WC gives cubic perovskite ZrBaO3 ((110) plane strained biaxially by +2.4%) a theoretical direct band gap of 3.040 eV. Experiment gives unstrained ZrBaO3 (cubic perovskite, Pm-3m) a smallest direct gap of 5.3 eV (Gamma-Gamma).

DFT-PBEsol predicts that NiPdCoFe in Pmmm (at the lattice parameters of FePtPdNi) has an electronic DOS in a window of about ±0.2 eV centered on the Fermi energy of 0.848 states/eV per atom, a mean Fermi velocity ⟨vF⟩ of 2.939 10⁵ m/s, a spin polarization near the Fermi level of -66.69 % and a maximum atom-resolved spin moment of 2.992 Bohr magnetons.

DFT-PBEsol predicts that NiCoFe2B2 in Pma2 ((001) plane strained biaxially by +1%) has a longest Ni–neighbour distance in the first coordination sphere of 2.682 Å and a lattice strain Δd/d0 of the (001) planes of -0.780 %.

PET-OMat-S (machine-learned potential) gives Ge2Sc2Se2Te3 in Cm a formation energy of -0.78 eV/atom.

DFT-PBEsol predicts that Ni2AsBr in P-4m2 has an a of 3.264 Å, a lattice parameter c of 6.691 Å, a calculated density of 6.342 g cm⁻³ and a ⟨dNN⟩ of 2.299 Å.

DFT-PBEsol gives ordered Mg0.5Cd0.5Se in R3m (at the lattice parameters of MgZnSe2) (remark: without LO-TO splitting) a highest Γ-point phonon frequency of 328 cm⁻¹.

DFT-r2SCAN gives Fe3Co4Pt in Cmmm (+2.4% uniaxial strain along [001]) a net magnetization of 2.05 μB/atom.

DFT (LDA) gives Ti2NbHfO8 in Pmmm an electronic DOS in a window of about ±0.4 eV centered on the Fermi energy of 0.406 states/eV per atom.

PET-OMAD-S (machine-learned potential) predicts that Ag3LiO2 in Ibam has a volume of 13.6 Å^3/atom. When it is measured, the volume is 14.10 Å³/atom (diffraction).

DFT (LDA) predicts that Na3InO2 in Pmmm has a formation energy of -1.08 eV/atom.

SevenNet-0 (machine-learned potential) gives LaZrNO2 in Pmma a lowest optical phonon frequency at Γ (imaginary shown as negative) of -226.9 cm⁻¹.

DFT-PBE predicts that TiSiC2 in P3m1 has a volume of 11.8 Å^3/atom.

DFT-r2SCAN predicts that InYO3 in R32 has a modulus of rigidity (Hill average) of 63.71 GPa, an E_VRH of 168.9 GPa, an elastic tensor component C11 of 272.1 GPa, an elastic tensor component C12 of 140.5 GPa and an elastic tensor component C13 of 112.6 GPa.

DFT (LDA) gives W3ReS4Se4 in P3m1 (remark: doubtful: it includes the strain energy of another functional's geometry) a formation energy of -0.68 eV/atom.

DFT-PBE gives tetragonal perovskite TiPbO3 (-1.2% strain applied along the [100] axis) a static dielectric constant of 32.0. Experiment gives unstrained TiPbO3 (P4mm) a static permittivity of 200 (ceramic, approximate).

DFT-PBEsol predicts that Fe2BiLaO6 in P4/mmm has an electronic DOS in a window of about ±0.2 eV centered on the Fermi energy of 0.502 states/eV per atom, a spin polarization near the Fermi level of -66.20 % and a maximum atom-resolved spin moment of 2.506 Bohr magnetons.